RbH3Se2O6 (space group P212121, orthorhombic) by HSEsol -> theoretical electronic band gap 5.7 eV; vs observed: optical gap 4.84 eV (single crystal, 293 K, optical absorption edge)
Zn2CaN2 (space group P-3m1, trigonal) by B3LYP -> theoretical electronic band gap 2.1 eV; vs observed: band gap 1.92 eV (trigonal, isostructural to CaMg2N2, ceramic, 300 K, photoluminescence)
zinc arsenide (Zn3As2) (space group P42/nmc, tetragonal) by DFT-PBEsol -> theoretical electronic band gap 0.0 eV; vs observed: Zn3As2 (α): band gap 0.93 eV (298 K)
EuMg2Sb2 (space group P-3m1) by B3LYP -> theoretical electronic band gap 1.8 eV
BaEr2CuO5 (space group Pnma) by HSEsol (remark: 4f levels left out) -> theoretical electronic band gap 3.7 eV
RbAuI3 (space group C2/m) by DFT (LDA) -> theoretical electronic band gap 0.3 eV; vs observed: band gap 1.11 eV (distorted double perovskite, monoclinic, powder absorption spectroscopy)
K2CeP2O8 (space group I41/amd, tetragonal) by PBE0 -> theoretical electronic band gap 4.0 eV; vs observed: K2CeP2O8 (P21/c): band gap 2.46 eV (optical absorption)
lanthanum oxybromide (LaOBr) (space group P4/nmm, tetragonal) by DFT-HSE06 -> theoretical electronic band gap 5.5 eV; vs observed: optical gap 5.35 eV (powder, diffuse reflectance edge)
zinc-blende boron antimonide, on the r2SCAN structure by TASK -> theoretical electronic band gap 1.1 eV
cadmium tetraphosphide (CdP4) (space group P21/c, monoclinic) by vdW-DF2 -> theoretical electronic band gap 0.6 eV; vs observed: band gap 0.91 eV
AuCl3 (space group P21/c) by HSE06, corrected for spin-orbit coupling -> theoretical electronic band gap 2.8 eV
ceria (CeO2) by r2SCANh -> theoretical electronic band gap 3.1 eV; vs observed: band gap 3.2 eV (fluorite, single crystal, UV-visible absorption)
Cu2PbO2 (space group C2/c, monoclinic) by optB88-vdW -> theoretical electronic band gap 0.7 eV; vs observed: band gap 1.7 eV (powder, optical measurement)
CuCd(SeO3)2 (space group P21/c) by AM05 -> theoretical electronic band gap 0.8 eV
barium copper sulfur fluoride (BaCuSF) (space group P4/nmm, tetragonal), on the r2SCAN structure by HSE06 with spin-orbit coupling -> theoretical electronic band gap 2.8 eV; vs observed: band gap 3.2 eV (optical measurement)
dioptase (CuSiO3·H2O) by DFT (LDA) -> theoretical electronic band gap 0.7 eV; vs observed: band gap 3.8 eV (rhombohedral dioptase, hexahydrate, powder, 300 K, UV-VIS reflectance)
cubic iron disulfide by B3LYP -> theoretical electronic band gap 3.3 eV
KSi2P3 (space group C2/c, monoclinic), on the r2SCAN structure by G0W0@HSE06 -> theoretical electronic band gap 2.1 eV
SrTa2O6 (space group Pnma), on the r2SCAN structure by QSGW -> theoretical electronic band gap 6.5 eV; vs observed: band gap 4.4 eV (orthorhombic)
monazite-type strontium selenate, on the r2SCAN structure by TASK -> theoretical electronic band gap 5.8 eV
pyrochlore yttrium dititanate (space group Fd-3m, cubic), on the r2SCAN structure by an optimally tuned hybrid with spin-orbit coupling -> theoretical electronic band gap 4.8 eV
In2Ag2GeSe6 (space group Cc, monoclinic) by DFT-HSE06 -> theoretical electronic band gap 1.5 eV; vs observed: band gap 1.55 eV (300 K, optical absorption edge)
Ba5Nb4O15 (space group P-3m1), on the r2SCAN structure by QSGW -> theoretical electronic band gap 5.4 eV; vs observed: band gap 3.59 eV (powder, UV-vis diffuse reflectance)
α-gallium fluoride, on the r2SCAN structure by DFT-HSE06 -> theoretical electronic band gap 7.7 eV; vs observed: band gap 9.8 eV
defect chalcopyrite zinc gallium selenide (space group I-4, tetragonal) by DFT-PBEsol -> theoretical electronic band gap 1.4 eV; vs observed: band gap 2.2 eV (defect chalcopyrite, 298 K, approximate)
Ba2B6O13H4 (space group P21, monoclinic) by PBE0 -> theoretical electronic band gap 7.9 eV
γ-CuBr (space group F-43m) by B3LYP -> theoretical electronic band gap 2.4 eV; vs observed: band gap 3.08 eV (γ, cubic, direct, at low temperature)
In3AgK2Se6 (space group C2/c, monoclinic), on the r2SCAN+rVV10 structure by DD-RSH-CAM with spin-orbit coupling -> theoretical electronic band gap 2.7 eV
orthorhombic lithium gallium selenide by optB86b-vdW -> theoretical electronic band gap 2.0 eV; vs observed: band gap 3.3 eV (powder, diffuse reflectance)
double perovskite lanthanum magnesium titanate, on the r2SCAN structure by PBE0 -> theoretical electronic band gap 5.7 eV
CaFe2O4-type strontium indate by r2SCAN+D4 -> theoretical electronic band gap 2.6 eV; vs observed: band gap 3.6 eV (tunnel structure)
lithium thiogermanate (Li4GeS4) (space group Pnma, orthorhombic) by r2SCANh -> theoretical electronic band gap 3.6 eV; vs observed: band gap 4.13 eV (orthorhombic)